DFT results

r2SCAN meta-GGA run on Sc2Rh3Zn (space group P-3m1) finished: formation energy per atom = -0.94 eV per atom
r2SCAN+U run on CaLaCrTiO6 (space group Pc) finished: volume per atom = 11.5 Å^3/atom
r2SCAN with independent particles and HSE06's gap, where absorption reaches 1 per μm run on calcite-type AlBO3 (remark: by direct transitions alone, 0.60 eV above the indirect gap) finished: absorption onset (α = 1 μm⁻¹) = 8.57 eV
Ziman's formula (on r2SCAN's electron-phonon coupling, with PBEsol's spin-orbit correction) run on Li3Ir2In3 (space group R3m) finished: temperature coefficient of the phonon-limited resistivity at 300 K (r2SCAN, with any spin-orbit correction) = 0.358 % per K
r2SCAN+rVV10 run on Sc3HfO (space group Pm-3m), no spin finished: formation energy per atom = -1.15 eV per atom
HSE06+D3 run on (C5H6N5)2Cl2·H2O (space group P2/c) finished: calculated smallest direct gap = 4.53 eV, mass per unit volume = 1.61 g/cm³, energy above the convex hull of competing phases = 120 meV per atom
r2SCAN+rVV10 run on K2Ce2Se5 (space group Cmce) finished: bulk modulus = 39 GPa
Boltzmann equation in r2SCAN run on Zn2Sn2AsP3 (space group C2) finished: off-diagonal fraction κ_OD/κ_L at 300 K (BTE, r2SCAN) = 0.27 %, anisotropy factor κ_lat(max)/κ_lat(min) at T = 300 K from the BTE with the r2SCAN meta-GGA = 1.11, worst-direction phonon thermal conductivity k_ph at 300 K (Boltzmann transport, r2SCAN) = 24.44 W/mK, mean relative phonon linewidth at 300 K (BTE, r2SCAN) = 0.62 %, average κ_L (r2SCAN, 300 K) = 25.6 W/mK [measured: ZnSnP1.5As0.5 (alloy, I-42d): thermal conductivity 2.2 W/(m K) (300 K, flash thermal diffusivity)]
r2SCAN meta-GGA run on SrAu3In3 (space group Pmmn), (120) surface finished: workfunction = 3.89 eV
full matrix elements in PBEsol, on HSE06's bands run on Al5As3Se3 (space group Pmm2) finished: μ_e from full e–ph matrix elements = 190 cm²/(V s), full-matrix-element hole mobility = 9 cm²/(V s)
the Boltzmann equation for a metal (r2SCAN, scaled by Ziman's formula, with PBEsol's spin-orbit correction) run on Pt3Cd2In2 (space group R-3m), spin-orbit: if heavy finished: phonon contribution to the resistivity at 77 K from Ziman's formula with the r2SCAN functional and any spin-orbit coupling (SOC) correction = 2.30 uOhm cm
r2SCAN+U run on RaCuCdF7 (space group P21/c) finished: formation energy per atom = -2.67 eV per atom